First-principles data

DFT (r2SCAN) run on trigonal AsSeI (P3m1, #156) finished: atomic volume = 30.1 Å^3/atom [expt.: AsSeI (P21/c): volume 30.09 Å³/atom (diffraction)]
hybrid DFT (HSE06) run on CsHg2InF6 (I-4) finished: calculated E_g = 3.61 eV
DD-r2SCANH with spin-orbit coupling run on monoclinic LiSr2BeB3O8 (P2_1/c, #14) finished: calculated E_g = 8.73 eV
DFT (r2SCAN) run on cubic NbPbBa2O6 (Fm-3m, #225) finished: magnetization M = 0.00 μB/atom